Computed values

PET-OMAD-S (machine-learned potential) predicts that CuZn₂AlS₄ [I-4, #82] (remark: without LO-TO splitting) has a highest optical phonon frequency at Γ of 434 cm⁻¹.
DFT-r2SCAN gives CuGa₃As₂Se₂ [P-4m2, #115] a calculated E_g of 0.30 eV.
DFT-PBEsol gives zinc-blende SiGe [F-43m] (+1.2% uniaxial strain along [001]) (remark: without LO-TO splitting) a highest optical phonon frequency at Γ of 408 cm⁻¹. Experimentally, Si0.5Ge0.5 (diamond-type random alloy, Fd-3m) has a highest zone-centre phonon of 490 cm⁻¹ (film, 300 K, Raman scattering).
TASK gives RbBaF₃ [R3c, #161] a calculated E_g (direct) of 9.282 eV.
r²SCAN+D3(BJ)-ATM gives SrInAlTe₄ [P4/nbm, #125] a ΔE_f of -0.96 eV/atom.
BLYP gives corundum-type gallium sesquioxide a calculated E_g of 2.68 eV. Experimentally, it has a band gap of 5.1 eV (α, corundum).
HISS gives ZrTaAl4 [F-43m] a calculated E_g of 0.00 eV.
MACE-MPA-0 (machine-learned potential) predicts that Hf₃Ru₂Cu [P4/mmm, #123] has an atomic volume of 17.1 Å3/atom.
DFT-PBEsol predicts that YPdAs [F-43m, #216] has a lowest zone-centre optic mode frequency (negative when imaginary) of 155.3 cm⁻¹.
DFT-r2SCAN predicts that GaAl₂N₃ [Imm2, #44] (at 10 GPa) has a longest N–neighbour distance in the first coordination sphere of 1.928 Å and a volume change of -4.350 %.
DFT-PBEsol gives Ba₂IrZnO₆ [Fm-3m, #225] (biaxially strained by +1% in the (001) plane) (remark: not the ground state) a lowest zone-centre optic mode frequency (negative when imaginary) of 89.55 cm⁻¹.
optB86b-vdW predicts that BeSe (beryllium selenide) [P-3m1, #164] has an atomic volume of 18.4 Å3/atom.
PET-OMat-S (machine-learned potential) predicts that V₂Ru₃ [I4/mmm, #139] has an incompressibility of 231 GPa.
HISS gives LuCu₄In [F-43m, #216] a calculated E_g of 0.00 eV.
vdW-DF-cx predicts that GaB₂AlN₃As [Pm, #6] (remark: doubtful: the gap is so narrow that the bands may be crossed or inverted) has a calculated E_g of 0.05 eV.
DFT-r2SCAN gives HfSi₂GeO₈ [Cmm2, #35] (at 3 GPa) a lowest zone-centre optic mode frequency (negative when imaginary) of 57.48 cm⁻¹, a one-third of the trace of the high-frequency dielectric tensor of 3.859 and a static refractive index n(0) averaged over directions of 1.964.